Computed values

CoMnB in Pnma, orthorhombic was studied in LDA (remark: not the ground state; doubtful: it includes the strain energy of another functional's geometry), where its heat of formation equals -0.35 eV/atom.

Within HSEsol, marcasite-type RuTe2 in Pnnm is found to have a calculated min. direct gap of 1.679 eV.

orthorhombic GeS was studied in r2SCAN+rVV10, where its mean atomic volume equals 21.2 Å³/atom. In the lab, it shows a volume of 20.48 Å³/atom (diffraction).

Within PBE, a two-dimensional (2D) nanosheet of As₄Se₄BrClI₂ (+1.5% uniaxial strain along a shortest lattice vector) is found to have an E_vac − E_VBM of 5.34 eV.

ordered MoSe₀.₂₅Te₁.₇₅ in Pm, monoclinic (-2.4% biaxial strain in the (001) plane, other dimensions held) was studied in rev-vdW-DF2 (remark: doubtful), where its directionally averaged hole effective mass (harmonic mean) equals 0.747 m0.

Within PET-OMAD-S (machine-learned potential), Pt2Mo-type Ni₂V in Immm, orthorhombic (+3% uniaxial strain along [100]) is found to have an E_strain of 5.452 meV atom⁻¹ and a uniaxial stress σ (positive in tension) of 4.681 GPa.

Within PBE+D3(BJ)-ATM, ScLiS₂ in R3̄m, rhombohedral (-3% biaxial strain in the (0001) plane, other dimensions held) is found to have a calculated min. direct gap of 2.370 eV.

MoGeSi in I4mm, tetragonal (+2.4% biaxial strain in the (110) plane) was studied in LDA, where its DOS near E_F (about ±0.2 eV) equals 0.180 states/eV per atom and its Fermi velocity averaged over the Fermi surface equals 4.090 10⁵ m/s.

Within r2SCAN+rVV10, SnCa₂GeF₈ in P4mm, tetragonal (at 1 GPa) is found to have a mean atomic volume of 13.4 Å³/atom.

Within r2SCAN+D3(BJ), TiNbS₄ in P6̄m2, hexagonal (+2.25% shear strain between [11-20] and [1-100]) is found to have a ⟨d_NN⟩ of 2.445 Å, a shortest center-to-vertex distance in the Ti coordination polyhedron of 2.425 Å and a longest Ti bond length in the first coordination shell of 2.443 Å.

A two-dimensional (2D) nanosheet of ordered SnS₀.₅Se₁.₅ was studied in PBEsol, where its ⟨d_NN⟩ equals 2.647 Å, its thickness between the outermost atoms equals 3.208 Å, its a equals 3.766 Å, its lattice parameter b equals 6.516 Å and its average distance from the Sn site to its first coordination shell equals 2.945 Å.

Within GW (G0W0@PBE), Sn₂AuRhZr₂ in R3m, rhombohedral is found to have a calculated band gap E_g of 1.20 eV.

Al₂Sc₅N₇ in R3̄m, rhombohedral was studied in PBE, where its heat of formation equals -1.65 eV/atom.

delta-WN (on the lattice of WC) was studied in PET-OMat-S (machine-learned potential), where its bulk elastic modulus equals 332 GPa. Experiment gives unstrained WN (P-6m2) a bulk modulus of 383 GPa.

TiGe in R3̄m, rhombohedral was studied in rev-vdW-DF2, where its calculated band gap E_g equals 0.00 eV.

Within HSE06@PBE, HfSi₂O₆ in C222, orthorhombic (+3% shear strain between [001] and [100]) is found to have a calculated band gap E_g of 6.62 eV.

BaSrRu2O6 in Imm2 was studied in LDA, where its heat of formation equals -2.13 eV/atom.

Within PBEsol, Pb2TiNbO6 in P4/mmm is found to have a total magnetic moment per atom of 0.00 μ_B/atom.

Within PBEsol, paraelectric NbLiO₃ in R3̄c, rhombohedral (+2% uniaxial strain along [1-100]) is found to have an avg. transverse strain ε_T of -0.484 %.

Zr₂Hf₃C₄N in Cm, monoclinic (-3% biaxial strain in the (100) plane) was studied in PBEsol (remark: doubtful), where its E_strain equals 41.98 meV atom⁻¹.

NbZrHfN₃ in I4mm, tetragonal (+2% biaxial strain in the (001) plane) was studied in PBEsol, where its DOS near E_F (about ±0.2 eV) equals 0.390 states/eV per atom, its E_strain equals 18.49 meV atom⁻¹ and its average in-plane stress (tensile positive) equals 12.97 GPa.

Within PBEsol, cubic Ag2O in Pn-3m is found to have an elastic stiffness coefficient c11 of 89.56 GPa, an elastic stiffness coefficient c12 of 87.31 GPa and an elastic stiffness coefficient c44 of -2.15 GPa.

Within PBEsol, ZrMoN2 in P-3m1 (-1.5% biaxial strain in the (11-20) plane) is found to have an out-of-plane strain ε_⊥ for the (112̄0) orientation of 1.201 %.

NiFeSr₂O₆ in P4/mmm, tetragonal was studied in AM05 (remark: doubtful), where its spin polarisation near the Fermi level equals -57.97 %.

Within PBE, Ta₂SrBaO₆ in Amm2, orthorhombic (+0.8% uniaxial strain along [100]) is found to have an a of 7.846 Å, a lattice parameter b of 3.192 Å, a lattice constant c of 10.95 Å, a density ρ of 8.272 g/cc, a ⟨d_NN⟩ of 2.188 Å and a shortest center-to-vertex distance in the O coordination polyhedron of 2.028 Å.

Co3PtSi4 in R3 was studied in PBE (remark: doubtful: it includes the strain energy of another functional's geometry), where its heat of formation equals -0.44 eV/atom.

Within LDA, ordered Ge₁.₅Si₀.₅C in P3m1, trigonal (at 1 GPa) is found to have a calculated band gap E_g of 0.00 eV.

CO2 in C2 (-4.5% biaxial strain in the (001) plane) was studied in PBEsol, where its longest C bond length in the first coordination shell equals 1.411 Å and its out-of-plane strain ε_⊥ for the (001) orientation equals 3.268 %.

1T-TiTe2 in P-3m1 was studied in PBE (remark: without LO-TO splitting), where its highest phonon wavenumber at q = 0 (without LO–TO splitting) equals 254 cm-1.

ordered In₀.₅Ga₁.₅O₃ in Cm, monoclinic (+0.5% biaxial strain in the (010) plane) was studied in PBEsol, where its calculated min. direct gap equals 1.738 eV. Experimentally, In0.5Ga1.5O3 (alloy, monoclinic beta-Ga2O3 type (dominant), C2/m) has a band gap of 4.55 eV (film).

RhFe₂V in R3̄m, rhombohedral was studied in PBE, where its total magnetic moment per atom equals 0.36 μ_B/atom.

Within vdW-DF, TaHgO₃ in Pm3̄m, cubic is found to have a mean atomic volume of 13.4 Å³/atom.